Calculations on NaYO<sub>2</sub> in #194 (-1% uniaxial strain along [11-20]) with PET-OMat-S (machine-learned potential) yield a volume of 14.3 Å³/atom. Experimentally, unstrained NaYO2 (C2/c) has a volume of 13.62 Å³/atom (diffraction).
Calculations on RbBa2TaO5 in Immm (-0.8% biaxial strain in the (010) plane) with r²SCAN yield a volume of 17.6 Å³/atom.
Calculations on CdO in #225 (+1.6% biaxial strain in the (001) plane) with PET-OMAD-S (machine-learned potential) yield a volume of 13.2 Å³/atom. Measurements on unstrained CdO (Fm-3m) find a volume of 12.94 Å³/atom (diffraction).
With r²SCAN, we obtain for Sc3InAl2N6 in P-3m1 a volume of 10.6 Å³/atom.